DFT results

| crystal | symmetry | measured | theory | remark | mean atomic volume [Å³ per atom] |
|---|---|---|---|---|---|
| ilmenite iron(II) titanate | - | volume = 10.53 Å³/atom (diffraction) | HSEsol | - | 10 |
| Heusler Rh$_2$CuSn | - | volume = 14.51 Å³/atom (diffraction) | r2SCANh | - | 14 |
| SnNb$_2$O$_6$ (tin niobate) | C2/c, #15 | volume = 12.87 Å³/atom (diffraction) | revPBE+D3 | - | 13 |
| wurtz-stannite copper zinc silicon sulfide | - | volume = 18.26 Å³/atom (296 K, diffraction) | rev-vdW-DF2 | - | 18 |
| BaIrO3 | Pm-3m | volume = 13.79 Å³/atom (diffraction) | BLYP | - | 14 |
| marcasite-type osmium diantimonide | - | volume = 20.95 Å³/atom (diffraction) | LAK | - | 23 |
| Heusler Rh2MnGe | Fm-3m | - | DFT (LDA) | - | 13 |
| tetragonal spinel manganese(II,III) oxide | - | volume = 11.25 Å³/atom (295 K, diffraction) | PBE+D3 | D3 may have made this false | 11 |
| hexagonal Mn$_5$Si$_3$ | - | volume = 12.38 Å³/atom (diffraction) | revPBE | - | 13 |
| phenakite-type FLiBe | - | volume = 10.82 Å³/atom (diffraction) | DFT (LDA) | - | 10 |
| Pr$_3$Ga$_3$Ge$_2$O$_{10}$S$_3$ | P$\bar{6}$2c, #190 | - | BLYP | - | 17 |
| TiBr4 | Pa-3 | volume = 35.67 Å³/atom (diffraction) | DFT (PBEsol) | - | 37 |
| HfAu | P4/nmm, #129 | - | vdW-DF-cx | - | 19 |
| SrSn$_2$Se$_4$ | Fdd2, #43 | volume = 28.99 Å³/atom (293 K, diffraction) | r2SCAN0 | it relaxed far from the starting structure | 31 |
| fcc cesium | - | Cs (Im-3m): volume = 110.45 Å³/atom (5 K, diffraction) | r2SCANh | - | 124 |
| LaNi$_{12}$B$_6$ | Cmc2$_1$, #36 | volume = 10.37 Å³/atom (diffraction) | AM05 | - | 10 |